First-principles data

tetragonal GaZn (P4/mmm, no. 123), in the unit cell of AgZn / DFT-LDA / mean distance to the nearest neighbour 2.669 Å / mean distance from the Ga site to its 14 nearest neighbours 2.846 Å
orthorhombic Ba4Cd3Mn2As6 (Cmcm, no. 63) / GGA-PBE / lattice constant a 4.638 Å / lattice constant b 21.12 Å / lattice constant c 17.05 Å
ZrPtS4, sheet, +2% uniaxial strain in its plane, at right angles to a shortest lattice vector / SevenNet-0 (machine-learned potential) / lowest optical phonon at the zone centre (negative if imaginary) 34.75 cm⁻¹
orthorhombic ZrMo2N3 (Immm, no. 71) / GGA-PBEsol / volume 10.5 Å³ per atom
TaWMo (Fmm2), -1.5% biaxial strain in the (001) plane / MACE-MPA-0 (machine-learned potential) / volume 16.4 Å³ per atom
tetragonal BaIr2B2 (I4/mmm, no. 139) / MS2 / density of states within about 0.2 eV of the Fermi level 0.245 states/eV per atom
monoclinic Rb2K3Cl5 (C2/m, no. 12), +1.2% equibiaxial strain in (010) / GGA-PBEsol / energy relative to the unstrained cell 0.371 meV/atom / mean in-plane stress, positive in tension 0.426 GPa
hexagonal Ni6AlSn2 (P-62m, no. 189) / MACE-MPA-0 (machine-learned potential) / elastic constant C44 51.36 GPa
SnGeTi2O8 (Pmmm) / GGA-PBEsol / mean electron effective mass 0.52 electron masses
monoclinic YScSi2O7 (C2, no. 5), +1.2% equibiaxial strain in (001) / r2SCAN meta-GGA (remark: doubtful) / hole mass (harmonic mean over directions) 2.222 m_e
monoclinic SrMn2O4 (C2/c, no. 15), uniaxial [100] strain of +1.5% / GGA-PBE / longest distance from Mn to its first shell of neighbours 1.903 Å / mean transverse strain -0.545 %
CrAl3O6 (R3), at 3 GPa / HSE06 hybrid DFT / largest spin moment on one atom 2.868 μB
tetragonal TiSeN2S (I-4m2, no. 119) / GGA-PBEsol / density of states within about 0.2 eV of the Fermi level 0.605 states/eV per atom
Sc3YN (Pm-3m) / GGA-PBE (remark: without LO-TO splitting) / highest zone-center phonon frequency 272 cm⁻¹
orthorhombic Cd2ZnTe3 (Cmc21, no. 36), +2% equibiaxial strain in (010) / bond-order (force field) / energy relative to the unstrained cell 5.792 meV/atom / mean in-plane stress, positive in tension 1.444 GPa
orthorhombic NiCu (Pmmn, no. 59) / MEAM (force field) / volume 11.4 Å³ per atom
hexagonal La2MoN2O2 (P-6m2, no. 187), external pressure of 5 GPa / revPBE (remark: doubtful) / density of states within about 0.2 eV of the Fermi level 0.236 states/eV per atom / spin polarisation near the Fermi level -40.63 % / largest spin moment on one atom 0.943 μB
tetragonal CoFe7N2 (P4/mmm, no. 123) / r2SCAN meta-GGA / density of states within about 0.2 eV of the Fermi level 0.678 states/eV per atom / spin polarisation near the Fermi level -74.28 % / largest spin moment on one atom 3.082 μB
Pb2SnTiO6 (I4/m) / GGA-PBEsol / theoretical smallest direct gap 2.185 eV
monoclinic WMoSSe3 (Cm, no. 8), +3.6% shear deformation between [010] and [100] / PBE+D3(BJ) / mean distance to the nearest neighbour 2.465 Å / shortest distance from Se to its first shell of neighbours 2.522 Å / longest distance from Se to its first shell of neighbours 2.538 Å
orthorhombic Ru2NiSi6 (Immm, no. 71) / GGA-PBEsol / volume 14.0 Å³ per atom
tetragonal Ba3HfTi2O9 (P4/mmm, no. 123), external pressure of 6 GPa / DFT-LDA (remark: doubtful) / hole mass (harmonic mean over directions) 1.135 m_e
fcc calcium (Fm-3m, no. 225) / GGA-PBE / volume 42.2 Å³ per atom [observed: volume 43.34 Å³/atom (diffraction)]
monoclinic CSi4 (C2, no. 5) / GGA-PBE / volume 15.7 Å³ per atom
Ga7AlN8 (Cm), -1% uniaxial strain along [010] / DFT-LDA / mean electron effective mass 0.18 electron masses
orthorhombic Ba2CaSn3O9 (Cmmm, no. 65) / r2SCAN meta-GGA / theoretical band gap 1.93 eV
hexagonal Fe2Cu2InAl (P-6m2, no. 187) / revPBE / density of states at the Fermi level 0.973 states/eV per atom / spin polarisation near the Fermi level -64.39 % / largest spin moment on one atom 2.441 μB
tetragonal Sr2TiRuO6 (P4/mmm, no. 123) / HSE06 hybrid DFT (remark: doubtful: a missing or small moment may come from starting with too little spin, or none) / net magnetic moment 0.01 μB per atom
hexagonal W6MoN7 (P-6m2, no. 187), +3% (11-20) biaxial strain, out-of-plane dimension fixed / GGA-PBE / density of states within about 0.4 eV of the Fermi level 0.559 states/eV per atom
PtCo3Si4 (Pm) / GGA-PBE / mean distance from the Co site to its 10 nearest neighbours 2.524 Å
orthorhombic NbSn2 (Fddd, no. 70), uniaxial [001] strain of -2.4% / r2SCAN meta-GGA / density of states within about 0.4 eV of the Fermi level 0.474 states/eV per atom
In2TeP (Ama2) / DFT-LDA / volume 25.5 Å³ per atom